DFT results

formula, symmetry, system, method, result, experiment
CNCl (chlorocyanogen), "Pmmn, #59", -, rev-vdW-DF2, average volume per atom 19.8 Å³/atom, volume = 21.63 Å³/atom (diffraction)
MoGaGe₂, "P4₂/mnm, #136", -, DFT-r2SCAN, theoretical band gap 0.00 eV, -
K2Se3, Cmc21, -, "an optimally tuned hybrid (PBE-based, with a spin-orbit correction)", "offset of the lowest direct gap above the band gap, calculated with the optimally tuned hybrid 0.08 eV", -
SnTe2, P-3m1, -, DFT-PBEsol, average volume per atom 30.1 Å³/atom, -
elpasolite (dipotassium sodium aluminum hexafluoride), -, -, "HSE06, on the structure from r²SCAN", ion-clamped dielectric constant from the HSE06 hybrid functional 1.91, -
Cs₂SiI₆, "Fm-3m, #225", -, r²SCAN+rVV10, magnetic moment 0.00 Bohr magnetons per atom, -
PdPtSBr₂, "Cm, #8", "temperature: 300, bands: hse06, carriers: electrons, doping: 19", "strained cells' levels (r²SCAN, without spin-orbit coupling)", electron deformation potential 0.9 eV, -
Tl₂I₃Br, "C2/m, #12", -, DD-RSH-CAM with spin-orbit coupling, theoretical energy by which the lowest direct gap exceeds the band gap with the DD-RSH-CAM functional 0.24 eV, -
CrSeBr (chromium selenide bromide), "P4₂/mmc, #131", -, r²SCAN+rVV10, average volume per atom 22.9 Å³/atom, -
Ca(OH)F, "P2₁3, #198", -, DFT-r2SCAN, E_form -2.82 eV atom⁻¹, -
thorutite (thorium titanate), -, -, DFT-r2SCAN, average volume per atom 12.9 Å³/atom, volume = 12.84 Å³/atom (diffraction)
Li2LaSbSe4, C2, -, r²SCAN with spin-orbit coupling, valley splitting at the valence band maximum (r2SCAN) 0.000 meV, -
CsAsF4, P21, -, DFT-r2SCAN, static εr 5.7, -
Li₃TiS₃Br, "Pmm2, #25", -, G0W0@r²SCAN, lowest direct Eg^QP (G0W0 from r2SCAN) 2.32 eV; offset of the smallest direct gap above the band gap in G0W0 starting from r2SCAN 0.03 eV, -
Cs2LiNbO4, Cmc21, -, DFT-r2SCAN, average volume per atom 20.4 Å³/atom, -
RbSnBr₃ (rubidium tin tribromide), "Imma, #74", -, r²SCAN+rVV10, lowest optical phonon frequency at Γ -14 cm-1; wavenumber of the highest vibrational mode at the Brillouin zone center with TO–LO splitting 165 cm-1, -
MnP-type RhSb, -, -, r²SCAN+rVV10, ρ_calc 10.13 g/cc; E_compound − E_competing phases -76 meV atom⁻¹; E_coh 4.84 eV atom⁻¹; N(EF) 0.36 per eV per atom, "density = 10.27 g/cm³ (MnP type, bracketed value, consistent with X-ray cell)"
InOI (indium oxide iodide), "Pmmn, #59", -, vdW-DF3-opt2, theoretical band gap 0.86 eV, -
La₂Rh₃Si₅, "Ibam, #72", -, DFT-r2SCAN, ρ_calc 6.90 g/cc; E_compound − E_competing phases -1 meV atom⁻¹; E_coh 5.75 eV atom⁻¹; N(EF) 0.49 per eV per atom, -
tetragonal BiOCl, P4/nmm, -, DFT-r2SCAN, max ν_NQR(²⁰⁹Bi) 23.9 MHz, -
Ca₂SnO₄ (dicalcium stannate), "Pbam, #55", -, DFT-HSE06, electronic part of the relative permittivity (εel) 3.48; lowest optical phonon frequency at Γ 107 cm-1; wavenumber of the highest vibrational mode at the Brillouin zone center with TO–LO splitting 664 cm-1, -
L10 PtZn, -, -, DFT-r2SCAN, magnetic moment 0.00 Bohr magnetons per atom, -
Rb₂Se₂, "P-62m, #189", -, r²SCAN+rVV10, ρ_calc 3.58 g/cc; E_compound − E_competing phases 14 meV atom⁻¹; E_coh 2.87 eV atom⁻¹, -
CaPtN, "Amm2, #38", -, r²SCAN+rVV10, magnetic moment 0.00 Bohr magnetons per atom, -
AgIr2S4, P2/m, -, DFT-r2SCAN, ρ_calc 6.65 g/cc; E_compound − E_competing phases 116 meV atom⁻¹; E_coh 4.47 eV atom⁻¹; N(EF) 0.64 per eV per atom, -
RbKAu₂, "Fm-3m, #225", -, r²SCAN+rVV10, magnetic moment 0.00 Bohr magnetons per atom, -
LiLuZnF6, P312, -, DFT-r2SCAN, magnetic moment 0.00 Bohr magnetons per atom, -
Lu₂O₂S (lutetium oxysulphide), "P-3m1, #164", temperature: 300, "Boltzmann equation in PET-MAD, on a structure that the potential relaxed and DFT didn't", "orientationally averaged κph at room temperature from the BTE with MLIP force constants 14.74 W/(m K); lattice thermal conductivity (LTC) along the highest-LTC direction, MLFF-based BTE, 300 K 16.94 W/(m K); min. principal κL (300 K, BTE, MLIP) 10.34 W/(m K); ratio of maximum to minimum directional lattice thermal conductivity at room temperature from the Boltzmann transport equation with a machine learning interatomic potential 1.64; isotropic average of κl at room temperature in the absence of isotopic disorder (MLFF-based Boltzmann transport calculation) 14.81 W/(m K); mode-averaged relative phonon linewidth ⟨Γ/ω⟩ (MLFF + BTE, 300 K) 1.2 %", -
SnWO₄ (tin(II) tungstate), "P2/c, #13", -, DFT-r2SCAN, magnetic moment 0.00 Bohr magnetons per atom, -
B3 beryllium telluride, -, -, DFT-r2SCAN, magnetic moment 0.00 Bohr magnetons per atom, -
La₂O₂(C₄O₄), "C2/m, #12", -, r²SCAN+rVV10, static εr 12.1, -
KNbSiO₅, "Cm, #8", -, "at 0 K, r²SCAN", largest clamped electro-optic coefficient 15.31 pm/V; clamped n³r along the optimal direction 96.2 pm/V; maximum ratio of clamped n³r to the dielectric constant in the field direction 9.01 pm/V, -